Computed values

PET-OMat-S (machine-learned potential) run on SrBa₂I₆ (space group P6̄2m, hexagonal), -0.8% [112̄0] uniaxial strain finished: energy relative to the unstrained cell = 0.163 meV/atom, uniaxial stress, positive in tension = -0.160 GPa
DFT-r2SCAN run on Ag5PO4Se (space group P4/nmm) finished: lattice constant a = 6.869 Å, lattice constant c = 7.283 Å, density = 6.893 g/cm³, mean distance to the nearest neighbour = 2.020 Å
DFT-r2SCAN run on PbAlZn₄Y₄ (space group P4/m, tetragonal), under biaxial strain of -1.6% in the (100) plane finished: lattice constant c = 4.417 Å, density = 6.453 g/cm³, mean distance to the nearest neighbour = 2.739 Å, shortest distance from Zn to its first shell of neighbours = 2.475 Å, longest distance from Zn to its first shell of neighbours = 3.148 Å, strain normal to the (100) plane = 1.047 %
SCAN run on ScBaGeF (space group P4/nmm, tetragonal) (remark: doubtful: it includes the strain energy of another functional's geometry) finished: formation energy = -2.04 eV per atom
DFT-r2SCAN run on Sc₂SSe₂ (space group Immm, orthorhombic) finished: hole mass (harmonic mean over directions) = 0.332 m_e
DFT-r2SCAN run on CaPdAl4 (space group Cmcm) finished: density = 3.773 g/cm³, mean distance to the nearest neighbour = 2.636 Å, lattice constant a = 4.201 Å, lattice constant b = 15.72 Å, lattice constant c = 6.784 Å, mean distance from the Al site to its first shell of neighbours = 2.899 Å
rVV10 run on C₆H₉TlF₃NO (space group P2₁/c, monoclinic) finished: volume = 9.9 Å³ per atom
DFT-HSE06 run on UIrGa5 (space group P4/mmm), +0.5% uniaxial strain along [100] finished: calculated band gap = 0.00 eV
DFT-PBEsol run on LaMn7O12 (space group Im-3), at 4 GPa finished: net magnetic moment = 1.33 μB per atom [observed: LaMn7O12 (C2/m): net moment = 0.2 μB/atom (a remanent moment, at a low temperature, by magnetisation measurements, on a polycrystal)]
DFT-HSE06 run on BiSn₄Ga₂As (space group Aem2, orthorhombic) finished: volume = 31.5 Å³ per atom
DFT-r2SCAN run on Ni₄TiZrHfAs₃P (space group Pm, monoclinic), under biaxial strain of -1% in the (001) plane finished: lattice constant a = 6.204 Å, lattice constant b = 3.671 Å, lattice constant c = 7.186 Å, density = 8.199 g/cm³, mean distance to the nearest neighbour = 2.413 Å, shortest distance from As to its first shell of neighbours = 2.339 Å
DFT-PBEsol run on Pd₃CuSr₂P₄ (space group P4̄m2, tetragonal) finished: formation energy = -0.79 eV per atom
rev-vdW-DF2 run on In5Ga3Te8 (space group P3m1) finished: formation energy = -0.29 eV per atom
DFT-HSE06 run on W (tungsten), -1.5% [111] uniaxial strain finished: density of states within about 0.2 eV of the Fermi level = 0.281 states/eV per atom, mean Fermi velocity = 10.31 10⁵ m/s
DFT-r2SCAN run on TiCa₂O₃F₂ (space group P4/nmm, tetragonal) finished: formation energy = -3.69 eV per atom
MACE-MPA-0 (machine-learned potential) run on Al₅Co₄Hf (space group P4/mmm, tetragonal) (remark: without LO-TO splitting) finished: highest zone-center phonon frequency = 369 cm⁻¹
DFT-PBEsol run on rock-salt rubidium fluoride, +2% [001] uniaxial strain finished: mean electron effective mass = 0.47 electron masses
DFT-PBEsol run on Y3Ni2AgAl3 (space group P-62m) finished: density of states within about 0.2 eV of the Fermi level = 0.708 states/eV per atom
DFT-PBEsol run on SnAuRhSc (space group I4̄m2, tetragonal) finished: volume = 17.5 Å³ per atom
DFT (LDA) run on C₃H₅AuClN (space group P2₁/m, monoclinic), at a pressure of 2 GPa finished: calculated smallest direct gap = 3.463 eV
DFT-PBEsol run on Co₂BaGe (space group P6₃/mmc, hexagonal), at a pressure of 3 GPa finished: change in volume = -5.476 %
DFT-r2SCAN run on NiRu₂Mo₃ (space group P6̄m2, hexagonal) finished: formation energy = 0.14 eV per atom
r²SCAN+rVV10 run on Sn₃Ge₃Cl₁₆ (space group P1, triclinic), +3% [100] uniaxial strain finished: mean electron effective mass = 1.40 electron masses
Hartree-Fock run on NaAu3ZrTe4 (space group Imm2) finished: calculated band gap = 6.62 eV